PBE predicts that CoCdIn4 in I4/mcm, no. 140 has a cell length a of 6.854 Å and a unit-cell parameter c of 11.23 Å. PBEsol gives ordered Ta0.5Nb0.5Mo in Cmm2, no. 35 a cell length a of 3.188 Å, a unit-cell parameter b of 4.572 Å, a unit-cell parameter c of 8.980 Å, a volumetric mass density of 11.81 g/cm3 and an average nearest-neighbor distance of 2.703 Å. PBEsol predicts that RbLiTa2O6 in R32, no. 155 (pressure: 10 GPa) has a cell length a of 5.418 Å, a unit-cell parameter c of 13.66 Å, a volumetric mass density of 7.893 g/cm3, an average nearest-neighbor distance of 2.050 Å, a shortest Rb–X distance (X in the first shell) of 2.575 Å and a largest Rb–ligand distance in the first coordination shell of 2.843 Å. PBEsol gives ZrSn3S8 in R-3m (+1.5% biaxial strain in the (0001) plane) a cell length a of 7.428 Å, a unit-cell parameter c of 17.76 Å, a volumetric mass density of 4.132 g/cm3, an average nearest-neighbor distance of 2.576 Å, a shortest Zr–X distance (X in the first shell) of 2.573 Å and a largest Zr–ligand distance in the first coordination shell of 2.573 Å. In experiments on GeS2 (P42/nmc), a = 3.469, c = 10.975 Å (powder, Rietveld refinement). In experiments on GeS2 (orthorhombic, Fdd2), the density is 3.01 g/cm³ (298 K). PBE+D3(BJ) predicts that GeS2 (germanium disulfide) in P42/nmc, no. 137 has a cell length a of 3.490 Å, a unit-cell parameter c of 10.83 Å, a volumetric mass density of 3.444 g/cm3 and an average nearest-neighbor distance of 2.254 Å. PBE+U gives Fe3TlO4 in I4/m, no. 87 a cell length a of 6.836 Å and a unit-cell parameter c of 9.651 Å. r2SCAN+D3(BJ) gives SnW2MoS8 in P3m1, no. 156 (uniaxial [11-20] strain of -1%) a cell length a of 3.269 Å, a unit-cell parameter c of 24.61 Å, a volumetric mass density of 6.155 g/cm3, an average nearest-neighbor distance of 2.441 Å, a shortest W–X distance (X in the first shell) of 2.422 Å and a largest W–ligand distance in the first coordination shell of 2.432 Å. PBEsol gives ordered InP0.5As0.5 in P-4m2, no. 115 a cell length a of 4.231 Å, a unit-cell parameter c of 5.987 Å, a volumetric mass density of 5.199 g/cm3 and an average nearest-neighbor distance of 2.577 Å.